Simulation summary

We ran PET-MAD-S 1.6 (machine-learned potential) on monoclinic AlAsIn2Sb2 (Cm) and found that its volume is 30.7 Å³/atom.
We ran rVV10 on triclinic C14H12N2Te4 (P-1) (at 2 GPa) and found that its volume is 11.8 Å³/atom.
When tetragonal TiZn3Zr2 (P4/mmm) is calculated with DFT-PBEsol, the volume is 16.8 Å³/atom.
When ecandrewsite (O3TiZn) (+3% biaxial strain in the (0001) plane) is calculated with DFT (r2SCAN), the volume is 10.7 Å³/atom.
We ran PET-MAD-S 1.6 (machine-learned potential) on rhombohedral Al5As4P (R-3m) and found that its volume is 17.9 Å³/atom.
When Sn3Pb2Si3 (P3m1) (at 4 GPa) is calculated with AM05, the volume is 28.1 Å³/atom.
When Al2GeSe (I-42d) (-1.6% biaxial strain in the (001) plane) is calculated with DFT (r2SCAN), the volume is 23.2 Å³/atom.
We ran DFT (r2SCAN) on hexagonal AlMo4N2Ru (P-6m2) (-0.5% uniaxial strain along [11-20]) and found that its volume is 12.6 Å³/atom.
Experiment gives C5H7N11O6 (P-1) at ambient pressure a volume of 9.97 Å³/atom (150 K, diffraction). When triclinic C5H7N11O6 (P-1) (at 2 GPa) is calculated with r2SCAN+D3(BJ), the volume is 8.9 Å³/atom.
When MAX-phase CGaMo2 is calculated with MS0, the volume is 13.1 Å³/atom.
We ran MS-PBEl on hexagonal BiCuSr (P-6m2) and found that its volume is 28.6 Å³/atom.
We ran DFT (r2SCAN) on monoclinic Al4C4FeMnMo6 (Cm) (+2.4% uniaxial strain along [010]) and found that its volume is 12.8 Å³/atom.
We ran DFT (r2SCAN) on monoclinic Ge4IrNiZr2 (Pm) (+3% uniaxial strain along [001]) and found that its volume is 17.4 Å³/atom.
We ran optPBE-vdW on orthorhombic PSc2Se (Pmmn) (+0.75% biaxial strain in the (001) plane) and found that its volume is 20.1 Å³/atom.
We ran PBE0 on CsNaGeF6 (P312) and found that its volume is 19.3 Å³/atom.
We ran optB88-vdW on trigonal Al3AsP2 (P3m1) (at 1 GPa) and found that its volume is 21.3 Å³/atom.